Calculated properties

formula	symmetry	case	theory	remark	result	measured
Ga3InO6	R3	+2.4% uniaxial strain along [0001]	PBE	-	lowest zone-center optical phonon frequency (negative if imaginary) 125.4 1/cm	-
CoMo	R-3m	on the lattice of MoRu	r2SCAN	-	N(E) within ~0.2 eV of EF 0.887 states/eV per atom; mean magnitude of the group velocity on the Fermi surface 4.607 10⁵ m/s; spin polarisation near the Fermi level -4.25 %; largest atomic spin magnetic moment 1.837 μ_B	-
Cd3S5Zn2	R3m	-2% uniaxial strain along [11-20]	PBE	-	cell volume per atom 23 Å3/atom	-
MoNa2O6Sn	R-3	-	r2SCAN	-	calculated direct band gap 2.775 eV	-
strontium titanium trioxide	Amm2	+1.6% uniaxial strain along [100], other dimensions held	PBEsol	without LO-TO splitting	highest phonon wavenumber at q = 0 (without LO–TO splitting) 536 1/cm	unstrained SrTiO3 (cubic perovskite, Pm-3m): highest zone-centre phonon 544 cm⁻¹ (single crystal, 300 K, infrared ellipsometry)
GeNiPtSi	Pmn21	-3% uniaxial strain along [010]	PET-OMat-S (machine-learned potential)	-	strain energy per atom 3.235 meV/atom; σ (uniaxial, tension positive) -2.286 GPa	-
BaNb2O6Pb	Fm-3m	-	PBEsol	-	enthalpy of formation -2.5 eV atom⁻¹	-
Ag3Cu3Sn2	Pm	-	PBE	-	enthalpy of formation 0.1 eV atom⁻¹	-
Hf2ZrSe4Te2	C2/m	+4.5% biaxial strain in the (100) plane	PBE+D3(BJ)	-	longest center-to-vertex distance in the Se coordination polyhedron 2.725 Å; perpendicular strain ε⊥ along the (100) normal -1.657 %	-
wurtzite GeSi	P63mc	-	GFN1-xTB (tight binding)	-	shear modulus (VRH average) 38.04 GPa; E_VRH 97.73 GPa; relative energy vs. the P3m1 polymorph 9.00 meV/atom	-
Al3GaO8Zn2	Cm	-	SevenNet-l3i5 (machine-learned potential)	-	cell volume per atom 10 Å3/atom	-
COV2	R-3m	-3% biaxial strain in the (0001) plane	PBE	-	N(E) within ~0.2 eV of EF 0.570 states/eV per atom; mean magnitude of the group velocity on the Fermi surface 3.813 10⁵ m/s; strain energy per atom 26.38 meV/atom; average of the two in-plane principal stresses (tension taken as positive) -15.46 GPa	-